Calculated properties

gallium(III) telluride (No. 109) ((001) biaxial strain, ε = +0.75%) was studied in PET-MAD-S 1.6 (machine-learned potential), where its ΔE vs. the undeformed cell equals 0.727 meV/atom and its mean in-plane stress σ$_∥$ (positive = tensile) equals 0.433 GPa.

Within DFT (PBEsol), InPS$_3$ (No. 71) is found to have a bulk modulus of 20 GPa.

Within DFT (LDA), Sr2Sn (Fm-3m) is found to have a m$_h$* (harmonic average over directions) of 0.430 m0, a G$_{VRH}$ of 17.08 GPa, an E$_{Hill}$ of 42.97 GPa, an elastic constant C$_{11}$ of 58.22 GPa and an elastic constant C$_{12}$ of 15.31 GPa.

Co$_3$IrNi (No. 8) was studied in DFT (PBEsol), where its V/N equals 11.2 Å3/atom.

Within hybrid DFT (HSE06), Ta$_2$Li (No. 11) (under 15 GPa pressure) (remark: without LO-TO splitting) is found to have an ω$_{max}$(Γ) of 529 cm^-1.

Within DFT (PBEsol), ordered NiGe$_{0.5}$Si$_{0.5}$ (No. 26) is found to have a lowest zone-center optical phonon frequency (negative if imaginary) of 129.2 cm^-1, an e-ph coupling constant of 0.220 and a 300 K electron mean free path of 13.46 nm.

Within DFT (LDA), Na$_3$GaI$_4$ (No. 139) is found to have a V/N of 31.0 Å3/atom.

SrPdP (No. 194) was studied in TPSS, where its V/N equals 22.2 Å3/atom.

Within DFT (PBEsol), ordered Mg$_{0.25}$Cd$_{0.25}$Zn$_{0.5}$Te$_{0.25}$Se$_{0.75}$ (No. 8) (+0.75% [010]/[001] shear strain) is found to have a computed VBM–CBM gap of 1.12 eV.

In experiments on CuIn0.5Ga0.5Te2 (alloy, I-42d), the band gap is 1.27 eV (film, optical absorption). Within r²SCAN0, ordered CuIn$_{0.5}$Ga$_{0.5}$Te$_2$ (No. 121) ((001) biaxial strain, ε = +0.5%) is found to have a computed VBM–CBM gap of 1.56 eV.

ZrRh$_2$Ni (No. 123) was studied in LDA+SOC, where its DOS within ~0.2 eV of E$_F$ equals 1.112 states/eV per atom.

Within DFT (PBEsol), Ga4AlAs2N3 (P1) is found to have an electron effective mass of 0.09 m0.

Within DFT (PBEsol), CaMg$_2$Cd$_2$ (No. 139) (using the CaMg$_2$Zn$_2$ cell parameters) (remark: without LO-TO splitting) is found to have an ω$_{max}$(Γ) of 298 cm^-1.

4H-Ag (P63/mmc) (+2% biaxial strain in the (0001) plane, other dimensions held) was studied in PET-OMAD-S (machine-learned potential), where its ΔE vs. the undeformed cell equals 9.305 meV/atom and its mean in-plane stress σ$_∥$ (positive = tensile) equals 4.554 GPa.

Within r²SCAN+rVV10, ZnPb$_3$O$_4$ (No. 25) is found to have a V/N of 18.7 Å3/atom.

In experiments on AgGaSe2 (I-42d), the formation enthalpy is -239.4 kJ/mol (298 K, EMF). chalcopyrite silver gallium selenide (No. 122) was studied in r²SCAN+D3(BJ)-ATM, where its enthalpy of formation equals -0.53 eV per atom.

Within DFT (PBEsol), Ag4ICl3 (Pm-3m) is found to have an average ε$_∞$ of 6.024, a n$_{avg}$ (long-wavelength limit, mean over directions) of 2.454 and a n$_e$ − n$_o$ of 0.000.

Within MS1, InSbS3 (Cmc21) (remark: doubtful: it includes the strain energy of another functional's geometry) is found to have an enthalpy of formation of -0.35 eV per atom.

WC-type tantalum nitride (biaxially strained by +1.5% in the (10-10) plane, cell otherwise fixed) was studied in r²SCAN+SOC, where its DOS within ~0.2 eV of E$_F$ equals 0.025 states/eV per atom, its ΔE vs. the undeformed cell equals 13.34 meV/atom and its mean in-plane stress σ$_∥$ (positive = tensile) equals 12.81 GPa.

TaVAl (No. 74) was studied in r²SCAN+D3(BJ), where its DOS within ~0.4 eV of E$_F$ equals 0.755 states/eV per atom.

CdIn$_2$SiO$_6$ (No. 148) was studied in DFT (r2SCAN), where its computed VBM–CBM gap equals 1.81 eV.

Ta5Zn (P-62m) was studied in PET-MAD-S 1.6 (machine-learned potential) (remark: without LO-TO splitting), where its ω$_{max}$(Γ) equals 170 cm^-1.

SrLa2O2F4 (I4/mmm) was studied in DFT (PBEsol), where its electron effective mass equals 0.74 m0.

Within DFT (LDA), Ba$_4$PIBr$_4$ (No. 8) (remark: doubtful: it includes the strain energy of another functional's geometry) is found to have an enthalpy of formation of -2.22 eV per atom.

Within hybrid DFT (HSE06), chalcopyrite silver indium sulfide (+1.5% [100]/[001] shear strain) (remark: without LO-TO splitting) is found to have an ω$_{max}$(Γ) of 331 cm^-1.

Within DFT (r2SCAN), ScGaF$_6$ (No. 225) is found to have a V/N of 14.8 Å3/atom.

Within SCAN+rVV10, Si$_3$Ge$_2$Sn (No. 156) (uniaxially strained by -2.4% along [0001], zero transverse strain) (remark: doubtful: the gap is so narrow that the bands may be crossed or inverted) is found to have a computed minimum direct band gap of 0.132 eV.

Ba3SnTe4 (Pm-3m) was studied in hybrid DFT (HSE06) (remark: doubtful: it includes the strain energy of another functional's geometry), where its excess enthalpy over a mechanical mixture of Fm-3m SnTe and Fm-3m BaTe equals 77.46 meV/atom.

AcCuF$_6$ (No. 12) (under 7.5 GPa pressure) was studied in SevenNet-0 (machine-learned potential), where its V/N equals 12.1 Å3/atom.

Experiment gives unstrained BP (phase not stated) a band gap of 2.1 eV (indirect, approximate). wurtzite boron phosphide (No. 186) (uniaxially strained by +1.6% along [11-20], zero transverse strain) was studied in hybrid DFT (HSE06), where its computed VBM–CBM gap equals 1.72 eV.

Within GW (G0W0@PBEsol), CsSrF3 (R-3c) is found to have a computed minimum direct band gap of 9.596 eV.

Ga4NSbPAs (I-4) was studied in DFT (PBEsol), where its computed VBM–CBM gap equals 0.00 eV.